First-principles data

| crystal | space group | method | volume per atom [A^3/atom] | observed |
|---|---|---|---|---|
| ErFe3B2 | P6/mmm | r2SCAN meta-GGA | 11.5 | - |
| Ru2OBr2Cl4 | Cm, No. 8 | r2SCAN+rVV10 | 22.1 | - |
| V2CoH6 | Immm, No. 71 | r2SCAN meta-GGA | 6.3 | - |
| MnVN | P4/nmm | r2SCAN meta-GGA | 10.3 | - |
| MnAuSi2 | P4/nmm, No. 129 | r2SCAN meta-GGA | 13.1 | - |
| RuWO4 | Pnc2, No. 30 | r2SCAN meta-GGA | 10.5 | - |
| Sc2CdGa | Fm-3m, No. 225 | r2SCAN meta-GGA | 20.2 | - |
| CoSnF7 | P-1, No. 2 | HSE06+D3 | 13.8 | - |
| BeFeN2 | I-42d, No. 122 | r2SCAN meta-GGA | 8.9 | - |
| Ti2Zn3Si | C2/c | r2SCAN meta-GGA | 14.5 | - |
| Bi2Ge2O7 | Fd-3m, No. 227 | SCAN | 11.9 | - |
| MgPtF5 | P1, No. 1 | r2SCAN meta-GGA | 15.2 | - |
| Ba3Sc2Cr2Si2O5 | I4/mmm, No. 139 | SCAN | 17.9 | - |
| HfRu2Te6 | Pc, No. 7 | r2SCAN+rVV10 | 25.3 | - |
| B2N2Se | P1 | r2SCAN meta-GGA | 18.2 | - |
| Cr3OsO6F2 | P21212 | r2SCAN+rVV10 | 10.2 | - |
| NaRh2NbO6 | P21/m, No. 11 | r2SCAN+rVV10 | 10.6 | - |
| In2GeSe5 | Pc, No. 7 | r2SCAN+rVV10 | 28.3 | - |
| Sr2ZnSiS5 | P21/c, No. 14 | r2SCAN meta-GGA | 23.5 | - |
| NdTiTe3 | C2/m, No. 12 | HSE06+D3 | 27.4 | - |
| BeAlBO4 | Cmcm, No. 63 | r2SCAN meta-GGA | 7.3 | - |
| MnSn2 | I4/mcm | r2SCAN meta-GGA | 21.1 | volume = 20.13 Å³/atom (diffraction) |
| MnTeO4 | I41md, No. 109 | r2SCAN+U | 11.7 | - |
| ZrSbAs | Pnnm, No. 58 | r2SCAN meta-GGA | 21.9 | - |
| tetragonal BaCN2 | - | r2SCAN meta-GGA | 16.3 | - |
| Y3AlSb4 | Pmn21, No. 31 | r2SCAN+rVV10 | 29.9 | - |
| GaSiSbSe | R3m, No. 160 | r2SCAN+rVV10 | 26.6 | - |
| As6F6 | R-3m, No. 166 | r2SCAN+rVV10 | 20.1 | - |
| MoSiO5 | P21 | r2SCAN+rVV10 | 12.8 | - |
| CuTiO3 | Cc | r2SCAN+U | 10.3 | - |
| Mn2Au2O5 | C2, No. 5 | r2SCAN+U | 12.4 | - |
| Mg4W2O9 | C2/c, No. 15 | r2SCAN+U | 10.7 | - |